DFT results

Calculations on InGaSe3 [P61] (temperature: 300) with r2SCAN+rVV10 yield a lattice thermal conductivity in its best direction at 300 K by the Boltzmann equation in r2SCAN of 1.97 W/(m K), a mean lattice thermal conductivity with one isotope of each element at 300 K by the Boltzmann equation in r2SCAN of 1.83 W/(m K), a share of the heat-carrying phonons' scattering that is by four-phonon collisions at 300 K by the Boltzmann equation in r2SCAN of 7.0 %, a free path beyond which half of the heat is carried at 300 K by the Boltzmann equation in r2SCAN of 73.0 nm, a lattice thermal conductivity along a at 300 K by the Boltzmann equation in r2SCAN of 1.72 W/(m K) and a lattice thermal conductivity along b at 300 K by the Boltzmann equation in r2SCAN of 1.72 W/(m K). With r2SCAN+rVV10, we obtain for a (102)-oriented surface of Ba2SnSbO6 [I4/mmm] a surface energy of 0.88 J/m2. With r2SCAN+rVV10, we obtain for a (112)-oriented surface of Cs2Te [Pnma] a surface energy of 0.32 J/m2. With DFT-r2SCAN, we obtain for ScBeB2 [P-3m1] a net moment of 0.00 μB/atom. Calculations on In16O17 [Amm2] with DFT-r2SCAN yield a net moment of 0.00 μB/atom. Calculations on Li2PbSiTe4 [I-42m] with r2SCAN+rVV10 yield a density of 5.45 g/cm³ and a cohesive energy of 3.22 eV/atom. With DFT-r2SCAN, we obtain for MgBeSn2P4 [I-4] an energy of formation of -0.33 eV/atom. Calculations on a (103)-oriented surface of Re5Al3 [P4/mmm] with DFT-r2SCAN yield a surface energy of 2.64 J/m2. With DFT-HSE06, we obtain for Mg4HfW2O12 [R-3] a computed band gap of 4.58 eV. With r2SCAN+U, we obtain for Bi2CoCrO6 [R3] a density of 8.97 g/cm³ and an energy above competing phases of 91 meV/atom. Calculations on TiTa5B12 [P6/mmm] with DFT-r2SCAN yield a shear modulus of 223 GPa and a Young's modulus of 540 GPa. With r2SCAN+rVV10, we obtain for PdBi [Cmcm] a net moment of 0.00 μB/atom. With DFT-r2SCAN, we obtain for AgScSe2 [P-3m1] (temperature: 300, carriers: holes, doping: 19) a polar phonon's effective energy of 25 meV and a longitudinal modulus, as AMSET was given it of 98 GPa. With DFT-HSE06, we obtain for NaGa3SnP4 [P3m1] (temperature: 300) a lattice thermal conductivity along c at 300 K by the Boltzmann equation in HSE06 of 1.36 W/(m K). With r2SCAN+U, we obtain for BaCu2O2 [I41/amd] (temperature: 300) a lattice thermal conductivity along c at 300 K by the Boltzmann equation in r2SCAN+U of 2.49 W/(m K). Calculations on PbSi2Se2 [P-3m1] with DFT-HSE06 yield a computed least direct gap of 1.19 eV. With DFT-r2SCAN, we obtain for ZnIn2SiAs4 [I-42m] a net moment of 0.00 μB/atom. With DFT-r2SCAN, we obtain for a (100)-oriented surface of LaCu2Ga8 [I4/mmm] a surface energy of 0.87 J/m2. Calculations on ordered SiTe0.5S0.5 [P1] with DFT-HSE06 yield a computed band gap of 1.06 eV. With Boltzmann equation in r2SCAN+U, with O's mass set to 4, we obtain for WO2 [Fm-3m] (temperature: 300, mass of: O, mass: 4.0) a mean width of the phonons, as a share of their frequency, at 300 K by the Boltzmann equation in r2SCAN+U, with one element's mass changed of 0.48 %, a share of the lattice thermal conductivity that is tunnelling between modes at 300 K by the Boltzmann equation in r2SCAN+U, with one element's mass changed of 0.37 %, a share of the heat-carrying phonons' scattering that is by four-phonon collisions at 300 K by the Boltzmann equation in r2SCAN+U, with one element's mass changed of 2.3 % and a free path beyond which half of the heat is carried at 300 K by the Boltzmann equation in r2SCAN+U, with one element's mass changed of 142.4 nm. With DFT-HSE06, we obtain for Ag6Cd3Sb4Se9S3 [R3] a computed band gap of 1.60 eV. Calculations on CdZn3In4 [I4/mmm] with r2SCAN+rVV10 yield a density of 7.68 g/cm³, a cohesive energy of 1.98 eV/atom and a states at Fermi level of 0.407 per eV per atom. Calculations on V6ON5 [P-62m] with phonons alone in r2SCAN, at 300 K yield a mean free path of electrons at 300 K in r2SCAN of 22.6 nm. As measured, AgInTe2 (I-42d) has a volume of 33.02 Å³/atom (diffraction). With DFT-r2SCAN, we obtain for AgInTe2 [I-42d] a volume of 34.1 Å³/atom. Calculations on Cr4Al [R-3m] with DFT-r2SCAN yield a shear modulus of 124 GPa and a Young's modulus of 273 GPa. With Meep, on r2SCAN, we obtain for Pb2Pd3O9 [I23] a wire-grid extinction ratio at 365 nm of 22.7 dB and a wire-grid transmittance at 365 nm of 68 %. With DFT-PBEsol, we obtain for the (10-14) surface of ScW2C3 [P63/mmc] a work function of 4.34 eV. With r2SCAN+U, we obtain for LaMoO3 [Pnma] a shear modulus of 68.8 GPa and a Young's modulus of 183 GPa. With Boltzmann equation in r2SCAN, we obtain for CuZn2Au3Si2Te8 [P2] (remark: relaxed again to an a axis 6% shorter than its try's) a share of the lattice thermal conductivity that is tunnelling between modes at 300 K by the Boltzmann equation in r2SCAN of 11.93 %, a ratio of the best direction's lattice thermal conductivity to the worst's at 300 K by the Boltzmann equation in r2SCAN of 2.82, a lattice thermal conductivity in its worst direction at 300 K by the Boltzmann equation in r2SCAN of 0.34 W/(m K), a mean width of the phonons, as a share of their frequency, at 300 K by the Boltzmann equation in r2SCAN of 3.34 % and a mean lattice thermal conductivity at 300 K by the Boltzmann equation in r2SCAN of 0.61 W/(m K). Calculations on BaCu14O8 [F222] with r2SCAN+U yield a net moment of 0.00 μB/atom. Calculations on NbZn2Ga [P4/mmm] with DFT-r2SCAN yield a bulk modulus of 140 GPa. Calculations on Hf6InSb [Pm-3] with DFT-r2SCAN yield an energy of formation of -0.22 eV/atom.